Simulation summary

We ran MACE-MPA-0 (machine-learned potential) on Ti8Al2CN3O2 (space group Cm, monoclinic) and found that its G_VRH is 83.91 GPa, its polycrystalline Young's modulus (Hill) is 212.1 GPa, its highest zone-center phonon frequency of the computed cell is 587.2 cm-1, its mixing energy relative to Ti4AlC2O and Ti4AlN2O in the P-6m2 structure is -3.868 meV per atom, its Voigt-Reuss-Hill Poisson ratio ν_VRH is 0.264 and its longitudinal acoustic velocity (polycrystalline average) is 7.431 km/s.
When Cr replacing Sn in Cu3Au-type Ni3Sn (on 1 of 8 sublattice sites) is calculated with HSE06 hybrid DFT (remark: doubtful: the cells may be in different spin or electronic states, so their differences needn't come from the stated change), the substitution energy is -0.6 eV.
When the (100) KEuPdO3 surface (space group C2/m, monoclinic) (18.9-Å-thick slab) is calculated with HSE06 hybrid DFT, the CBM depth below vacuum is 2.1 eV.
We ran PBEsol+DMFT on Ba2Cu2Cr2Te5S (space group Pm, monoclinic) and found that its largest paramagnetic-state d-shell local moment at long times is 3.416 Bohr magnetons and its largest instantaneous d-shell magnetic moment is 3.609 Bohr magnetons.
Experimentally, CoFe0.5Al0.5 (Pm-3m) has an ordered moment of 2.68 μB (film, 10 nm, for Fe, 300 K, XMCD sum rules). When Co2FeAl (space group Fm-3m) is calculated with r2SCAN+rVV10, the mean density of states in a window of roughly ±0.4 eV centred on EF is 0.363 states/eV per atom, the spin polarization near EF is 0.83 % and the max. atomic spin moment ms is 2.941 Bohr magnetons.
We ran PET-OMAD-S (machine-learned potential) on a neutral Zr-on-Sb antisite defect (next to 6 Sb, 3 Ti and 4 Zr) in ZrTiSb2 (space group P21, monoclinic) (32-atom supercell, elemental reference states) and found that its E_form is 1.6 eV.
When the (110) Ta3Ru surface (space group Fm-3m, cubic) (9.0-Å-thick slab) is calculated with HSE06 hybrid DFT, the mean density of states in a window of roughly ±0.2 eV centred on EF is 0.677 states/eV per atom.
When Ba2SrZn (space group P4mm, tetragonal) is calculated with MACE-MPA-0 (machine-learned potential), the G_VRH is 7.04 GPa, the polycrystalline Young's modulus (Hill) is 18.05 GPa, the stiffness matrix element C11 is 32.12 GPa, the stiffness matrix element C12 is -0.19 GPa, the stiffness matrix element C13 is 9.10 GPa and the stiffness matrix element C33 is 23.82 GPa.
When the (11-20) YTlGeBr6 surface (space group P312, trigonal) (7.2-Å-thick slab) is calculated with mBEEF, the ionization potential (IP) is 7.3 eV.
When Sn4GeSSe9 (space group Cm, monoclinic) is calculated with PET-MAD-S 1.6+D3(BJ) (machine-learned potential) (remark: without LO-TO splitting), the ω_max(Γ) is 299 cm-1.
When the (001) Co2PtNi2 surface (space group C2/m, monoclinic) (8.1-Å-thick slab) is calculated with r2SCAN meta-GGA (remark: doubtful: it includes the strain energy of another functional's geometry), the γ_surf is 2.4 J/m2.
We ran HLE16 on α-PbO2-type GeO2 (space group Pbcn, orthorhombic) and found that its median of the optical transition energies is 10.76 eV.